First-principles data

As measured, BaS (Fm-3m) has a volume of 32.58 Å³/atom (diffraction). Calculations on rock-salt barium sulfide [Fm-3m] with r2SCAN meta-GGA yield an average volume per atom of 33.2 Å³ per atom.
As measured, PbCrO4 (P21/c) has a volume of 14.62 Å³/atom (diffraction). With r2SCAN0, we obtain for PbCrO4 [P21/c] an average volume per atom of 14.6 Å³ per atom.
In the lab, Li2WO4 (R-3) shows a volume of 13.61 Å³/atom (diffraction). Calculations on phenacite-type lithium tungstate with PBE+U yield an average volume per atom of 14.1 Å³ per atom.
Experimentally, CsS2Sb (P21/c) has a volume of 32.64 Å³/atom (diffraction). With B3LYP, we obtain for CsS2Sb [P21/c] (remark: it relaxed far from the starting structure) an average volume per atom of 41.4 Å³ per atom.
Experiment gives Rb3Nb2AsSe11 (Cc) a volume of 29.12 Å³/atom (diffraction). Calculations on Rb3Nb2AsSe11 [Cc] with r2SCAN+rVV10 yield an average volume per atom of 29.0 Å³ per atom.
Experiment gives La4Cu6MnS10 (P-1) a volume of 19.36 Å³/atom (diffraction). Calculations on La4Cu6MnS10 [P-1] with MS2 yield an average volume per atom of 19.1 Å³ per atom.
When MgTa2O6 (P42/mnm) is measured, the volume is 11.38 Å³/atom (diffraction). Calculations on MgTa2O6 [P42/mnm] with B3LYP yield an average volume per atom of 11.6 Å³ per atom.
In the lab, FeWO4 (P2/c) shows a volume of 11.66 Å³/atom (diffraction). Calculations on wolframite-type iron tungstate with PBE+D3 (remark: D3 may have made this false) yield an average volume per atom of 11.2 Å³ per atom.